| compound | symmetry | system | theory | remark | result | observed |
|---|---|---|---|---|---|---|
| Cd2In3GaO8 | R-3m | neutral Ga-on-In antisite, 28-atom cell | PBEsol | - | calculated widest DOS gap near the Fermi level EF 0.939 eV; calculated HOMO-LUMO gap 0.939 eV | - |
| gallium telluride | - | 2D form | HSE06 | - | calculated widest DOS gap near the Fermi level EF 2.312 eV; calculated HOMO-LUMO gap 2.312 eV | - |
| wurtzite gallium nitride | No. 186 | (10-10) facet, 8.3 Å thin film | PBEsol+D3 | - | electron affinity (EA) 4.38 eV | electron affinity = 4.06 eV ((10-10) face, scanning tunnelling spectroscopy in vacuum) |
| HfPt2Se5Te | No. 8 | (010) facet, 3.8 Å thin film | PBEsol | - | avg. NN distance rNN 2.444 angstrom; extent of the slab's atomic coordinates along the surface normal 4.326 angstrom; shortest nearest-neighbor distance 2.365 angstrom | - |
| WMoS2Te2 | No. 6 | 2D form, number of layers: 2 | optB86b-vdW | doubtful | work function Φ 4.28 eV | - |
| Li4CdP2 | R-3m | (11-20) surface, 8.7 Å film | PBE+D3(BJ) | doubtful: it includes the strain energy of another functional's geometry | surface energy per unit area 0.71 J/m² | - |
| Sr2PdO3 | No. 71 | neutral native strontium interstitial, 30-atom supercell, elemental reference states | r2SCAN | - | E_form 2.51 eV | - |
| B3 aluminum antimonide | - | (110) facet, 17.6 Å thin film | PBEsol | doubtful: it includes the strain energy of another functional's geometry | surface energy per unit area 0.63 J/m² | - |
| SnGeS2Se2 | - | sheet | HSE06 | doubtful | VBM depth below vacuum 6.61 eV | - |
| Mg2C2O3S3 | No. 5 | nitrogen dopant on an oxygen site (3-fold site), 1/9 substitution | PBE | - | cell parameter a 8.176 angstrom; cell parameter along the b axis 7.793 angstrom; c 5.922 angstrom; average distance from the dopant site to its nearest neighbor 1.282 angstrom; volume change per atom 1.135 % | - |
| Cd4S3Se | No. 8 | (010) facet, 8.5 Å thin film | PBE | - | electron affinity (EA) 4.28 eV | - |
| KTiSn2O6 | Amm2 | - | MACE-MPA-0 (machine-learned potential) | - | formation energy from the elements -2.01 eV/atom | - |
| Pt2GeSi | - | (001)-oriented film, roughly 7 angstroms thick, using the ordered phase's crystallographic axes, outermost germanium atoms replaced by lead | PBEsol | - | work function Φ 4.41 eV | - |
| HfSn2S5Se | No. 8 | - | LDA | doubtful: it includes the strain energy of another functional's geometry | formation energy from the elements -0.87 eV/atom | - |
| CdMgTe2 | No. 156 | chlorine dopant on a tellurium site (next to 1 Cd and 3 Mg), 1/18 substitution | PBE | - | cell parameter a 4.658 angstrom; c 7.593 angstrom; mean distance between the dopant and its 4 nearest neighbours 3.045 angstrom; volume change per atom 0.631 % | - |
| PdNiSi2 | No. 4 | - | PET-OMat-S (machine-learned potential) | - | formation energy from the elements -0.34 eV/atom | - |